{"compound": "L11 PtCu", "system": "ε_[0001] = -1%, uniaxial", "method": "DFT-PBE", "volume per atom [Å³ per atom]": 14.0}
{"compound": "rhombohedral BaTiO3", "space_group": "R3m", "experiment": "volume 12.84 Å³/atom (diffraction)", "method": "DFT-PBE", "volume per atom [Å³ per atom]": 13.4}
{"compound": "MnP-type NiSi", "space_group": "Pnma", "system": "+1% uniaxial strain along [010]", "experiment": "unstrained NiSi (Pnma): volume 12.15 Å³/atom (diffraction)", "method": "AM05", "volume per atom [Å³ per atom]": 11.7}
{"compound": "ordered Ga₀.₂Al₀.₈Sb", "space_group": "Imm2", "method": "MACE-MPA-0 (machine-learned potential)", "volume per atom [Å³ per atom]": 29.9}
{"compound": "ordered Si₀.₅Sn₀.₅", "space_group": "P6₃mc", "method": "DFT-r2SCAN", "volume per atom [Å³ per atom]": 27.2}
{"compound": "Fe-Co compound FeCo₃", "space_group": "Pmm2", "system": "+1% (001) biaxial strain", "method": "CHGNet 0.3.0 (machine-learned potential)", "volume per atom [Å³ per atom]": 11.0}
{"compound": "BaSrNiWO₆", "space_group": "F4̄3m", "system": "ε_[001] = +0.8%, uniaxial", "method": "DFT-PBEsol", "volume per atom [Å³ per atom]": 12.5}
{"compound": "ordered Cd₀.₂Hg₀.₈Te", "space_group": "I4̄m2", "method": "r2SCAN+rVV10", "volume per atom [Å³ per atom]": 35.0}
{"compound": "CuAu-ordered Ga₀.₅Al₀.₅As", "system": "ε_[100] = +1.5%, uniaxial", "method": "r2SCAN+D4", "volume per atom [Å³ per atom]": 22.8}
{"compound": "beta-NiZn", "space_group": "Pm-3m", "experiment": "volume 12.30 Å³/atom (diffraction)", "method": "DFT-PBE", "volume per atom [Å³ per atom]": 12.1}
{"compound": "ordered NbS₁.₅Se₀.₅", "space_group": "P3m1", "method": "optB88-vdW", "volume per atom [Å³ per atom]": 20.8}
{"compound": "NiAs-type PtBi", "space_group": "P63/mmc", "experiment": "volume 22.13 Å³/atom (diffraction)", "method": "DFT-r2SCAN", "volume per atom [Å³ per atom]": 23.0}